Simulation summary

Crystal  Space group  Method  Cell volume per atom [A^3/atom]  measured
LiCN  Pnma  PBEsol  17.6  volume = 17.69 Å³/atom (diffraction)
lanthanum yttrium oxide  P$\bar{6}$m2  PBEsol  20.2  -